Relaxed structures from a DFT study of B on Sb's site in Sb2S3 (Pnma)

They can include metastable forms and reference structures, such as a clean host or a free molecule. Learned potentials proposed many of the starting structures, and made any amorphous part.

A periodic cell (BS36Sb23, charge -2), relaxed in r2SCAN+rVV10 with forces of up to 0.23 eV/Å left:
60
Lattice="0 0 -11.2231 0 -11.4668 0 -11.522 0 0" pbc="T T T"
Sb -7.674 -10.308 -11.111
Sb -9.634 -6.453 -10.56
Sb -5.797 -7.027 -10.476
Sb -1.944 -7.002 -10.292
S -1.994 -1.552 -10.167
S -9.592 -1.475 -10.243
S -5.772 -1.54 -10.195
S -9.875 -9.365 -9.887
S -5.822 -9.243 -9.405
S -1.903 -9.209 -9.248
Sb -11.501 -2.603 -8.894
Sb -7.733 -2.625 -8.94
Sb -3.862 -2.629 -8.799
S -7.73 -6.249 -8.69
S -3.865 -6.331 -8.631
S -11.491 -6.222 -8.636
S -7.744 -0.561 -7.481
S -11.479 -0.523 -7.474
S -3.892 -0.514 -7.46
Sb -3.774 -8.437 -7.262
Sb -11.506 -8.324 -7.242
Sb -7.726 -8.254 -7.156
S -1.881 -3.402 -6.766
S -5.849 -3.447 -6.683
S -9.61 -3.49 -6.583
S -1.866 -7.323 -5.953
S -5.837 -7.263 -5.933
S -9.602 -7.162 -5.829
Sb -9.64 -1.199 -5.66
Sb -5.809 -1.173 -5.697
Sb -1.937 -1.164 -5.711
Sb -3.832 -4.595 -4.884
Sb -7.667 -4.497 -4.772
Sb -0.039 -4.522 -4.738
S -11.514 -10.091 -4.57
S -3.882 -10.072 -4.59
S -7.751 -10.101 -4.46
S -3.835 -2.224 -4.169
S -7.673 -2.217 -3.878
S -0.067 -2.205 -3.934
Sb -9.666 -8.817 -3.431
Sb -1.951 -9.104 -3.227
Sb -5.786 -8.979 -3.25
S -9.653 -5.151 -3.085
S -5.613 -5.117 -3.109
S -2.038 -5.112 -3.094
S -1.92 -11.096 -1.77
S -5.714 -11.02 -1.76
S -9.854 -10.659 -1.519
Sb -5.345 -3.081 -1.413
Sb -9.596 -3.21 -1.33
Sb -2.346 -3.041 -1.35
S -7.597 -8.075 -0.997
S -11.482 -8.024 -1.031
S -3.803 -8.125 -0.948
B -10.511 -9.382 -0.378
Sb -3.71 -10.472 -0.158
S -7.821 -4.499 -0.215
S -3.843 -4.56 -0.055
S -11.336 -4.434 -0.101

A periodic cell (BS36Sb23), relaxed in r2SCAN+rVV10 with forces of up to 0.20 eV/Å left:
60
Lattice="0 0 -11.2231 0 -11.4668 0 -11.522 0 0" pbc="T T T"
Sb -7.681 -10.22 -11.118
Sb -3.627 -10.213 -11.106
Sb -5.736 -6.901 -10.518
Sb -9.571 -6.943 -10.384
Sb -1.918 -6.932 -10.406
S -9.637 -1.423 -10.172
S -5.807 -1.433 -10.168
S -1.968 -1.435 -10.168
S -5.749 -9.2 -9.511
S -9.569 -9.158 -9.353
S -1.898 -9.175 -9.42
Sb -7.73 -2.554 -8.945
Sb -3.864 -2.556 -8.931
Sb -0.027 -2.534 -8.92
S -3.835 -6.276 -8.7
S -7.654 -6.245 -8.707
S -0.007 -6.236 -8.643
S -7.706 -0.559 -7.368
S -3.869 -0.558 -7.37
S -0.024 -0.538 -7.371
Sb -11.472 -8.316 -7.237
Sb -7.657 -8.307 -7.244
Sb -3.848 -8.299 -7.17
S -9.622 -3.469 -6.605
S -5.772 -3.473 -6.581
S -1.935 -3.471 -6.61
S -9.558 -7.226 -5.924
S -5.735 -7.178 -5.909
S -1.921 -7.233 -5.889
Sb -9.624 -1.204 -5.634
Sb -5.79 -1.203 -5.615
Sb -1.95 -1.207 -5.635
Sb -3.86 -4.574 -4.851
Sb -7.679 -4.575 -4.848
Sb -0.005 -4.567 -4.841
S -0.025 -9.967 -4.633
S -7.724 -10.102 -4.484
S -3.845 -10.109 -4.479
S -7.696 -2.308 -3.862
S -3.86 -2.305 -3.855
S -0.021 -2.309 -3.855
Sb -1.945 -8.82 -3.452
Sb -9.608 -8.848 -3.402
Sb -5.786 -9.018 -3.2
S -9.609 -5.206 -3.088
S -5.769 -5.221 -3.089
S -1.924 -5.212 -3.086
S -5.776 -10.962 -1.661
S -9.965 -10.792 -1.658
S -1.559 -10.804 -1.627
Sb -9.607 -3.189 -1.558
Sb -5.76 -3.197 -1.581
Sb -1.91 -3.197 -1.568
B -11.517 -9.906 -1.248
S -11.518 -8.1 -1.065
S -7.69 -7.998 -0.967
S -3.813 -8.003 -0.974
S -11.512 -4.298 -0.299
S -7.678 -4.305 -0.302
S -3.837 -4.303 -0.302

A periodic cell (BS36Sb23, charge -1, atomic moments summing to 0.5 μB), relaxed in r2SCAN+rVV10 with forces of up to 0.20 eV/Å left:
60
Lattice="0 0 -11.2231 0 -11.4668 0 -11.522 0 0" pbc="T T T"
Sb -7.586 -10.233 -11.149
Sb -3.501 -10.223 -11.143
Sb -5.685 -6.922 -10.53
Sb -9.535 -6.957 -10.405
Sb -1.852 -6.956 -10.423
S -9.662 -1.439 -10.153
S -1.988 -1.458 -10.127
S -5.832 -1.44 -10.149
S -5.72 -9.208 -9.518
S -1.885 -9.2 -9.418
S -9.554 -9.143 -9.297
Sb -7.755 -2.567 -8.925
Sb -3.893 -2.572 -8.905
Sb -0.045 -2.569 -8.892
S -3.806 -6.285 -8.702
S -7.617 -6.248 -8.725
S -0.001 -6.262 -8.647
S -7.722 -0.564 -7.363
S -3.893 -0.563 -7.359
S -0.042 -0.552 -7.369
Sb -11.389 -8.364 -7.253
Sb -7.638 -8.301 -7.257
Sb -3.878 -8.277 -7.141
S -9.645 -3.464 -6.6
S -5.803 -3.474 -6.564
S -1.957 -3.469 -6.6
S -9.545 -7.207 -5.957
S -5.749 -7.143 -5.888
S -1.97 -7.236 -5.845
Sb -9.645 -1.18 -5.632
Sb -5.806 -1.203 -5.592
Sb -1.972 -1.2 -5.623
Sb -7.711 -4.562 -4.836
Sb -3.881 -4.59 -4.823
Sb -0.026 -4.563 -4.823
S -11.483 -9.974 -4.678
S -7.713 -10.103 -4.54
S -3.863 -10.103 -4.493
S -7.711 -2.296 -3.849
S -3.873 -2.302 -3.838
S -0.039 -2.301 -3.846
Sb -1.99 -8.749 -3.617
Sb -9.608 -8.875 -3.462
Sb -5.827 -9.021 -3.251
S -9.632 -5.193 -3.072
S -5.789 -5.213 -3.07
S -1.942 -5.192 -3.063
S -5.813 -10.971 -1.694
S -9.942 -10.779 -1.678
S -1.509 -10.827 -1.602
Sb -5.776 -3.184 -1.565
Sb -1.928 -3.162 -1.555
Sb -9.621 -3.173 -1.536
B -11.495 -9.907 -1.244
S -11.49 -8.097 -1.022
S -7.666 -7.997 -0.956
S -3.78 -8.017 -0.986
S -7.695 -4.305 -0.3
S -3.849 -4.287 -0.294
S -0.011 -4.284 -0.298

A periodic cell (BS36Sb23, charge -2), relaxed in r2SCAN+rVV10 with forces of up to 0.36 eV/Å left:
60
Lattice="0 0 -11.2231 0 -11.4668 0 -11.522 0 0" pbc="T T T"
Sb -3.594 -9.97 -11.22
Sb -2.099 -7.472 -10.53
Sb -5.918 -6.897 -10.424
Sb -9.699 -7.001 -10.263
S -9.642 -1.499 -10.152
S -5.798 -1.471 -10.163
S -1.976 -1.446 -10.199
S -5.71 -9.188 -9.57
S -9.577 -9.309 -9.491
Sb -7.702 -2.615 -8.907
Sb -3.869 -2.586 -8.947
Sb -0.065 -2.57 -8.906
S -3.947 -6.304 -8.77
S -7.72 -6.31 -8.66
S -1.267 -8.836 -8.561
S -11.277 -6.068 -8.29
B -0.869 -7.298 -7.641
S -7.699 -0.593 -7.396
S -3.84 -0.561 -7.41
S -0.015 -0.553 -7.412
Sb -3.857 -8.257 -7.193
Sb -7.672 -8.355 -6.95
S -9.624 -3.473 -6.618
S -5.756 -3.451 -6.645
S -1.924 -3.453 -6.6
S -1.851 -7.023 -6.136
S -5.72 -7.164 -5.879
S -9.337 -7.165 -5.661
Sb -1.893 -1.148 -5.683
Sb -9.56 -1.177 -5.605
Sb -5.755 -1.21 -5.631
Sb -7.772 -4.615 -4.864
Sb -0.047 -4.549 -4.913
S -0.038 -10.026 -4.773
Sb -3.897 -4.565 -4.84
S -7.907 -10.189 -4.719
S -3.828 -9.982 -4.613
S -7.695 -2.283 -3.893
S -3.872 -2.296 -3.878
S -0.025 -2.307 -3.869
Sb -9.661 -8.869 -3.62
Sb -1.864 -9.003 -3.373
Sb -5.771 -8.995 -3.191
S -9.61 -5.19 -3.107
S -5.781 -5.221 -3.096
S -1.944 -5.224 -3.126
S -9.587 -11.025 -1.795
S -5.809 -11.029 -1.834
S -1.876 -10.951 -1.849
Sb -9.619 -3.178 -1.579
Sb -5.748 -3.21 -1.568
Sb -1.903 -3.221 -1.582
S -4.059 -8.011 -1.466
S -0.056 -8.099 -0.959
S -7.747 -8.038 -1.008
S -11.517 -4.338 -0.338
S -7.684 -4.306 -0.322
S -3.824 -4.321 -0.316
Sb -11.328 -10.391 -0.138
Sb -7.635 -10.318 -0.072

A periodic cell (BS36Sb23), relaxed in r2SCAN+rVV10 with forces of up to 0.17 eV/Å left:
60
Lattice="0 0 -11.2231 0 -11.4668 0 -11.522 0 0" pbc="T T T"
Sb -7.738 -10.319 -11.198
Sb -3.834 -10.309 -11.196
Sb -0.028 -10.315 -11.149
Sb -1.962 -6.964 -10.459
Sb -9.596 -6.97 -10.44
Sb -5.784 -6.904 -10.447
S -9.605 -1.477 -10.185
S -5.77 -1.469 -10.204
S -1.935 -1.478 -10.182
S -9.62 -9.229 -9.458
S -1.928 -9.22 -9.456
S -5.763 -9.106 -9.302
Sb -7.683 -2.557 -8.922
Sb -3.849 -2.561 -8.923
Sb -0.004 -2.566 -8.884
S -7.747 -6.21 -8.704
S -3.795 -6.203 -8.71
S 0 -6.308 -8.622
S -11.517 -0.525 -7.407
S -7.664 -0.539 -7.401
S -3.852 -0.541 -7.404
Sb -7.739 -8.276 -7.299
Sb -3.764 -8.266 -7.308
B -11.508 -7.132 -6.99
S -9.59 -3.45 -6.652
S -1.905 -3.452 -6.655
S -5.749 -3.465 -6.626
S -1.532 -7.362 -6.051
S -9.966 -7.371 -6.047
S -5.757 -7.251 -6
Sb -9.598 -1.19 -5.658
Sb -1.909 -1.188 -5.668
Sb -5.753 -1.195 -5.637
Sb -7.656 -4.597 -4.9
Sb -3.818 -4.594 -4.897
Sb -11.497 -4.568 -4.842
S -7.747 -10.002 -4.599
S -3.837 -10.002 -4.612
S -0.018 -10.224 -4.424
S -11.511 -2.293 -3.878
S -7.679 -2.336 -3.904
S -3.825 -2.333 -3.908
Sb -5.793 -8.953 -3.351
Sb -9.686 -9.01 -3.272
Sb -1.892 -9.014 -3.29
S -5.741 -5.231 -3.154
S -9.58 -5.259 -3.13
S -1.902 -5.256 -3.129
S -5.774 -10.924 -1.777
S -9.561 -10.987 -1.701
S -1.992 -10.978 -1.7
Sb -9.578 -3.248 -1.6
Sb -5.734 -3.225 -1.601
Sb -1.887 -3.248 -1.594
S -0.015 -8.097 -0.996
S -7.672 -8.024 -0.925
S -3.869 -8.011 -0.923
S -11.49 -4.343 -0.332
S -7.641 -4.336 -0.338
S -3.816 -4.342 -0.337

A periodic cell (BS36Sb23, charge -1, atomic moments summing to 0.5 μB), relaxed in r2SCAN+rVV10 with forces of up to 0.20 eV/Å left:
60
Lattice="0 0 -11.2231 0 -11.4668 0 -11.522 0 0" pbc="T T T"
Sb -11.492 -10.311 -11.18
Sb -7.688 -10.302 -11.189
Sb -3.828 -10.301 -11.184
Sb -1.924 -6.961 -10.484
Sb -5.74 -6.936 -10.469
Sb -9.513 -6.98 -10.43
S -9.626 -1.466 -10.17
S -5.801 -1.471 -10.194
S -1.96 -1.468 -10.159
S -9.621 -9.243 -9.489
S -1.866 -9.224 -9.509
S -5.739 -9.165 -9.434
Sb -7.709 -2.573 -8.923
Sb -3.871 -2.568 -8.908
Sb -0.029 -2.568 -8.886
S -3.76 -6.253 -8.756
S -7.682 -6.239 -8.731
S -0.04 -6.288 -8.644
S -7.697 -0.554 -7.4
S -3.89 -0.539 -7.404
S -0.02 -0.527 -7.397
Sb -3.683 -8.281 -7.252
Sb -7.668 -8.176 -7.052
B -0.086 -7.026 -6.976
S -1.942 -3.433 -6.654
S -5.783 -3.465 -6.615
S -9.621 -3.449 -6.618
S -1.624 -7.299 -6.034
S -5.627 -7.191 -5.996
S -10.106 -7.137 -5.986
Sb -5.804 -1.177 -5.651
Sb -9.653 -1.175 -5.641
Sb -1.954 -1.181 -5.647
Sb -7.696 -4.588 -4.897
Sb -3.861 -4.577 -4.882
Sb 0 -4.556 -4.819
S -7.668 -10.016 -4.632
S -3.818 -10.017 -4.637
S -11.508 -10.157 -4.493
S -7.708 -2.326 -3.892
S -3.844 -2.315 -3.892
S -0.027 -2.255 -3.855
Sb -5.749 -8.96 -3.376
Sb -9.674 -8.997 -3.271
Sb -1.873 -9.029 -3.25
S -9.615 -5.224 -3.113
S -5.766 -5.217 -3.137
S -1.935 -5.233 -3.1
S -5.761 -10.922 -1.784
S -9.522 -10.984 -1.75
S -1.972 -11.002 -1.737
Sb -9.604 -3.196 -1.602
Sb -5.759 -3.201 -1.598
Sb -1.915 -3.223 -1.585
S -11.494 -8.12 -1.094
S -7.685 -8.016 -0.951
S -3.816 -8.033 -0.979
S -7.675 -4.309 -0.351
S -11.508 -4.3 -0.325
S -3.843 -4.317 -0.329

A periodic cell (BS36Sb23, charge -1, atomic moments summing to 0.5 μB), relaxed in r2SCAN+rVV10 with forces of up to 0.38 eV/Å left:
60
Lattice="0 0 -11.2231 0 -11.4668 0 -11.522 0 0" pbc="T T T"
Sb -0.003 -10.255 -11.182
Sb -9.673 -6.884 -10.386
Sb -1.805 -6.868 -10.377
Sb -5.743 -6.944 -10.313
S -9.611 -1.463 -10.223
S -5.792 -1.474 -10.231
S -1.955 -1.476 -10.21
S -9.604 -9.216 -9.555
S -1.92 -9.221 -9.566
S -5.744 -9.244 -9.481
Sb -7.706 -2.596 -8.994
Sb -3.856 -2.601 -8.978
Sb -0.018 -2.595 -8.958
S -11.511 -6.294 -8.791
S -7.675 -6.286 -8.662
S -3.752 -6.326 -8.632
S -7.696 -0.568 -7.453
S -3.864 -0.561 -7.454
S -0.003 -0.539 -7.473
Sb -3.707 -8.43 -7.102
Sb -7.621 -8.324 -7.045
S -9.615 -3.461 -6.67
S -5.766 -3.462 -6.659
S -1.919 -3.439 -6.708
S -5.628 -7.257 -5.971
S -1.708 -7.236 -5.939
S -10.119 -7.209 -5.755
Sb -9.617 -1.179 -5.719
Sb -5.782 -1.184 -5.692
Sb -1.934 -1.18 -5.72
B -0.139 -8.117 -5.577
Sb -11.48 -4.568 -4.897
Sb -7.643 -4.585 -4.912
Sb -3.833 -4.572 -4.904
S -0.068 -9.738 -4.731
S -7.737 -10 -4.618
S -3.858 -10.049 -4.577
S -7.684 -2.31 -3.965
S -3.836 -2.295 -3.963
S -0.009 -2.262 -3.881
Sb -5.81 -8.981 -3.235
Sb -9.545 -8.848 -3.237
S -5.747 -5.202 -3.161
Sb -2.135 -8.899 -3.101
S -9.583 -5.169 -3.147
S -1.93 -5.209 -3.135
S -9.643 -10.96 -1.849
S -5.786 -11.04 -1.834
S -1.913 -10.985 -1.803
Sb -1.911 -3.173 -1.67
Sb -9.58 -3.128 -1.661
Sb -5.741 -3.183 -1.575
S -7.637 -8.074 -1.115
S -3.9 -8.126 -1.132
S -0.006 -8.031 -1.05
S -7.658 -4.298 -0.378
S -3.832 -4.309 -0.356
S -11.493 -4.232 -0.418
Sb -7.768 -10.304 -0.075
Sb -3.844 -10.325 -0.003

A periodic cell (BS36Sb23, charge -1, atomic moments summing to 0.5 μB), relaxed in r2SCAN+rVV10 with forces of up to 0.37 eV/Å left:
60
Lattice="0 0 -11.2231 0 -11.4668 0 -11.522 0 0" pbc="T T T"
Sb -0.023 -10.235 -11.169
Sb -9.656 -6.862 -10.355
Sb -1.81 -6.844 -10.37
Sb -5.74 -6.91 -10.269
S -9.626 -1.469 -10.234
S -5.804 -1.49 -10.232
S -1.979 -1.477 -10.223
S -1.933 -9.198 -9.565
S -9.608 -9.201 -9.546
S -5.759 -9.245 -9.537
Sb -7.729 -2.601 -8.996
Sb -3.872 -2.601 -8.976
Sb -0.041 -2.578 -8.96
S -11.513 -6.247 -8.79
S -7.664 -6.297 -8.628
S -3.776 -6.331 -8.604
S -7.702 -0.576 -7.455
S -3.885 -0.566 -7.455
S -0.022 -0.53 -7.467
Sb -3.692 -8.451 -7.038
Sb -7.624 -8.341 -6.965
S -9.63 -3.456 -6.675
S -5.78 -3.476 -6.665
S -1.931 -3.436 -6.704
S -1.721 -7.211 -5.997
S -5.617 -7.25 -5.942
S -10.147 -7.217 -5.838
B -0.168 -8.112 -5.654
Sb -9.624 -1.172 -5.725
Sb -5.795 -1.204 -5.687
Sb -1.958 -1.174 -5.723
Sb -7.671 -4.607 -4.919
Sb -3.849 -4.583 -4.902
Sb -11.507 -4.544 -4.903
S -0.11 -9.748 -4.77
S -7.75 -9.995 -4.598
S -3.857 -10.029 -4.571
S -7.703 -2.334 -3.968
S -3.852 -2.312 -3.956
S -0.022 -2.259 -3.888
Sb -5.82 -8.962 -3.207
Sb -9.573 -8.87 -3.215
S -9.602 -5.189 -3.155
S -5.766 -5.222 -3.172
Sb -2.135 -8.899 -3.09
S -1.939 -5.214 -3.143
S -9.672 -10.962 -1.849
S -5.796 -11.036 -1.834
S -1.911 -10.981 -1.816
Sb -9.588 -3.153 -1.662
Sb -1.926 -3.179 -1.665
Sb -5.757 -3.203 -1.593
S -7.68 -8.086 -1.167
S -3.902 -8.119 -1.168
S -0.01 -8.012 -1.032
S -7.672 -4.316 -0.386
S -3.845 -4.316 -0.369
S -11.51 -4.242 -0.42
Sb -7.776 -10.298 -0.08
Sb -3.865 -10.308 -0.022

A periodic cell (BS36Sb23, charge -2), relaxed in r2SCAN+rVV10 with forces of up to 0.20 eV/Å left:
60
Lattice="0 0 -11.2231 0 -11.4668 0 -11.522 0 0" pbc="T T T"
Sb -9.608 -6.754 -10.275
Sb -1.877 -6.753 -10.282
Sb -5.737 -6.7 -10.264
S -5.764 -1.459 -10.289
S -1.917 -1.452 -10.264
S -9.594 -1.44 -10.276
S -5.751 -9.105 -9.656
S -1.893 -9.152 -9.622
S -9.616 -9.138 -9.593
Sb -11.515 -2.599 -9.053
Sb -7.685 -2.647 -9.133
Sb -3.825 -2.637 -9.093
S -7.681 -6.194 -8.696
S -3.802 -6.232 -8.677
S 0.001 -6.187 -8.725
S -11.494 -0.577 -7.493
S -7.674 -0.627 -7.506
S -3.826 -0.607 -7.508
S -1.9 -3.492 -6.758
Sb -7.173 -8.982 -6.749
Sb -4.249 -8.926 -6.717
S -9.569 -3.514 -6.73
S -5.731 -3.511 -6.717
S -5.738 -7.135 -5.892
S -9.96 -7.204 -5.801
S -1.605 -7.243 -5.807
Sb -5.756 -1.211 -5.81
Sb -9.625 -1.247 -5.732
Sb -1.87 -1.243 -5.746
B -0.015 -8.029 -5.565
Sb -11.445 -4.793 -5.046
Sb -7.622 -4.608 -4.957
Sb -3.766 -4.616 -4.941
S -11.516 -9.715 -4.762
S -7.645 -10.116 -4.528
S -3.892 -10.117 -4.51
S -11.497 -2.332 -4.005
S -7.662 -2.339 -4.001
S -3.795 -2.34 -3.999
Sb -9.554 -8.835 -3.151
Sb -1.977 -8.823 -3.158
S -9.563 -5.195 -3.185
S -5.713 -5.173 -3.173
S -1.881 -5.214 -3.165
Sb -5.772 -8.9 -3.039
S -9.591 -10.972 -1.866
S -1.915 -10.964 -1.859
S -5.758 -11.006 -1.79
Sb -9.584 -3.109 -1.78
Sb -1.848 -3.129 -1.778
Sb -5.712 -3.111 -1.695
S -7.676 -8.06 -1.197
S -3.853 -8.071 -1.219
S -0.005 -8.036 -1.237
S -11.466 -4.2 -0.466
S -7.647 -4.204 -0.459
S -3.786 -4.201 -0.448
Sb -7.758 -10.234 -0.014
Sb -3.813 -10.247 -0.035
Sb -0.024 -10.191 -0.027

A periodic cell (BS72Sb47, charge -2), relaxed in r2SCAN+rVV10:
120
Lattice="0 11.4668 -11.2231 0 -11.4668 -11.2231 -11.522 0 -11.2231" pbc="T T T"
Sb -9.59 -1.176 -28.101
S -7.894 1.309 -27.181
S -7.695 -2.296 -26.348
Sb -9.646 2.643 -26.082
S -9.615 -5.225 -25.564
S -9.605 6.268 -25.535
S -5.842 0.409 -24.324
S -9.627 0.491 -24.264
Sb -9.636 -3.22 -23.999
Sb -5.799 -3.2 -24.012
S -7.705 3.419 -23.496
S -7.682 7.186 -22.773
S -7.702 -4.316 -22.748
Sb -7.661 1.088 -22.666
Sb -11.406 -10.381 -22.591
Sb -11.425 1.131 -22.538
Sb -3.582 1.479 -22.432
Sb -9.647 4.494 -21.795
Sb -5.851 4.592 -21.63
Sb -9.638 -6.924 -21.364
S -9.608 -1.469 -21.383
S -5.783 -1.443 -21.388
S -1.948 -1.45 -21.41
S -9.621 9.986 -21.393
S -9.561 -9.276 -20.659
S -9.608 2.284 -20.724
S -5.696 2.308 -20.749
Sb -7.672 -2.552 -20.113
Sb -3.863 -2.539 -20.128
Sb -7.69 8.885 -20.134
S -11.516 5.221 -19.972
S -7.703 5.207 -19.951
S -3.922 5.197 -19.973
S -3.868 -6.268 -19.94
S -7.657 -6.291 -19.848
S -1.266 2.648 -19.746
S -11.272 -6.049 -19.464
B -0.871 4.179 -18.835
S -7.684 -0.533 -18.586
S -3.839 -0.514 -18.613
S -0.014 -0.546 -18.638
S -7.689 10.912 -18.638
Sb -11.506 3.171 -18.522
Sb -7.659 3.191 -18.419
Sb -3.878 3.23 -18.419
Sb -7.645 -8.38 -18.144
S -5.75 -3.435 -17.85
S -1.928 -3.444 -17.85
S -9.613 7.993 -17.879
S -5.773 8.021 -17.86
S -9.614 -3.44 -17.816
S -1.88 4.476 -17.335
S -1.887 -7.192 -17.184
S -9.59 4.258 -17.179
S -5.664 -7.178 -17.101
S -5.823 4.304 -17.112
S -9.298 -7.144 -16.888
Sb -1.891 -1.163 -16.889
Sb -5.767 10.276 -16.86
Sb -9.581 -1.18 -16.816
Sb -5.748 -1.194 -16.833
Sb -3.869 -4.572 -16.074
Sb -0.022 -4.566 -16.089
Sb -7.725 6.899 -16.105
Sb -3.882 6.908 -16.067
Sb -7.74 -4.609 -16.049
S -0.069 1.483 -15.965
S -3.804 -10.038 -15.785
S -11.473 1.406 -15.849
S -3.838 1.511 -15.812
S -7.689 1.43 -15.74
S -7.679 -2.286 -15.069
S -3.848 -2.31 -15.082
S -0.004 -2.309 -15.101
S -3.874 9.181 -15.099
Sb -1.889 -8.934 -14.574
Sb -9.617 2.524 -14.575
Sb -1.881 2.488 -14.56
Sb -5.739 -8.995 -14.442
Sb -5.759 2.547 -14.427
S -5.76 -5.239 -14.311
S -1.925 -5.234 -14.335
S -5.793 6.255 -14.325
S -1.951 6.255 -14.341
S -1.866 -10.946 -13.045
S -9.59 0.493 -12.998
S -5.726 0.515 -12.982
S -1.88 0.506 -13.045
Sb -9.6 -3.17 -12.812
Sb -5.742 -3.203 -12.816
Sb -1.908 -3.228 -12.784
Sb -1.943 8.271 -12.804
S -4.029 -8.033 -12.68
S -0.043 -8.076 -12.168
S -7.709 3.443 -12.188
S -3.832 3.435 -12.242
S -0.015 3.443 -12.215
S -0.014 7.172 -11.572
S -3.829 -4.303 -11.531
S -0.004 -4.347 -11.526
S -3.867 7.169 -11.547
Sb -3.818 1.171 -11.261
Sb -7.659 1.243 -11.086
Sb -2.069 -7.477 -10.517
Sb -1.932 4.54 -10.48
Sb -5.822 4.564 -10.435
S -5.755 -1.461 -10.169
S -1.914 -1.454 -10.184
S -5.734 2.256 -9.515
S -1.932 2.304 -9.464
Sb -3.834 -2.565 -8.944
Sb -0.001 -2.55 -8.895
Sb -0.036 8.899 -8.909
S -3.831 -0.546 -7.395
S 0.001 -0.531 -7.376
Sb -3.809 3.193 -7.178
S -1.922 -3.442 -6.591
Sb -1.924 -1.158 -5.636
Sb -0.042 -4.552 -4.896
S -0.011 -2.3 -3.862

A periodic cell (BS72Sb47), relaxed in r2SCAN+rVV10:
120
Lattice="0 11.4668 -11.2231 0 -11.4668 -11.2231 -11.522 0 -11.2231" pbc="T T T"
Sb -9.607 -1.183 -28.076
S -7.762 1.476 -27.031
S -7.683 -2.311 -26.31
Sb -9.677 2.467 -25.705
S -9.607 -5.223 -25.539
S -9.603 6.227 -25.537
S -5.795 0.551 -24.218
S -9.576 0.523 -24.115
Sb -9.609 -3.201 -24.019
Sb -5.77 -3.205 -24.027
S -7.676 3.462 -23.371
S -7.688 -4.299 -22.76
S -7.674 7.16 -22.75
Sb -7.657 1.15 -22.483
Sb -3.799 1.202 -22.406
Sb -9.564 -6.924 -21.71
Sb -5.806 4.567 -21.673
Sb -9.625 4.571 -21.627
S -9.603 -1.45 -21.374
S -5.764 -1.445 -21.395
S -1.924 -1.443 -21.394
S -9.6 10.022 -21.392
S -9.622 -9.187 -20.728
S -1.91 2.275 -20.741
S -9.615 2.303 -20.634
S -5.691 2.339 -20.609
Sb -7.684 -2.536 -20.114
Sb -3.844 -2.538 -20.135
Sb -7.68 8.928 -20.133
S -7.757 -6.193 -19.934
S -3.847 -6.246 -19.88
S -11.52 5.24 -19.858
S -7.679 5.212 -19.896
S -3.783 5.271 -19.946
Sb -7.832 -8.279 -18.576
S -7.674 -0.516 -18.595
S -3.846 -0.524 -18.599
S -0.001 -0.511 -18.592
Sb -3.694 3.191 -18.576
S -7.675 10.943 -18.599
Sb -7.623 3.189 -18.364
S -5.762 -3.452 -17.826
S -1.92 -3.452 -17.842
S -9.604 -3.431 -17.843
S -9.606 8.018 -17.843
S -5.764 8.018 -17.826
S -9.99 -7.339 -17.295
S -1.557 4.131 -17.293
S -5.862 -7.216 -17.175
S -5.664 4.253 -17.178
S -1.945 -7.197 -17.099
S -9.574 4.273 -17.1
Sb -9.598 -1.174 -16.852
Sb -1.912 -1.185 -16.853
Sb -5.758 -1.182 -16.839
Sb -5.763 10.285 -16.837
Sb -7.672 -4.576 -16.089
Sb -3.835 -4.578 -16.075
Sb -0.004 -4.58 -16.077
Sb -7.691 6.89 -16.078
Sb -3.854 6.894 -16.084
S -3.885 -10.021 -15.769
S -7.64 1.443 -15.769
S -3.776 1.475 -15.811
S -11.519 1.454 -15.748
S -0.011 1.256 -15.636
S -7.687 -2.317 -15.094
S -3.842 -2.313 -15.084
S 0 -2.312 -15.099
S -3.837 9.154 -15.09
Sb -5.824 -8.915 -14.555
Sb -5.71 2.548 -14.554
Sb -1.936 -8.909 -14.512
Sb -1.863 2.467 -14.484
Sb -9.589 2.554 -14.507
S -5.769 -5.228 -14.331
S -1.919 -5.223 -14.315
S -5.759 6.239 -14.33
S -1.925 6.228 -14.314
S -1.953 -10.959 -13.001
S -9.572 0.504 -13
S -5.742 0.553 -12.986
S -1.964 0.524 -12.893
Sb -9.604 -3.219 -12.792
Sb -5.761 -3.205 -12.806
Sb -1.918 -3.199 -12.794
Sb -1.923 8.248 -12.79
S -0.003 -8.057 -12.29
S -3.848 -8.003 -12.206
S -7.677 3.47 -12.189
S -0.009 3.44 -12.14
S -3.86 3.469 -12.131
S -3.839 -4.299 -11.541
S -0.002 -4.296 -11.527
S -3.852 7.163 -11.526
S -0.001 7.161 -11.523
Sb -0.006 -10.321 -11.321
Sb -3.874 1.151 -11.264
Sb -7.751 1.205 -11.178
Sb -0.006 1.226 -11.051
Sb -1.97 -6.925 -10.493
Sb -5.726 4.575 -10.431
Sb -1.914 4.572 -10.388
S -1.924 -1.453 -10.152
S -5.763 -1.445 -10.171
S -5.847 2.344 -9.368
S -1.914 2.304 -9.399
Sb -0.001 -2.554 -8.882
Sb -3.842 -2.537 -8.888
Sb 0 8.942 -8.879
S -0.011 -6.282 -8.661
S -3.85 -0.515 -7.372
S -0.001 -0.514 -7.378
Sb -3.905 3.185 -7.138
Sb 0.001 3.194 -7.144
B -0.01 -7.103 -7.031
S -1.924 -3.428 -6.618
Sb -1.925 -1.171 -5.628
Sb 0 -4.546 -4.793
S 0 -2.271 -3.832
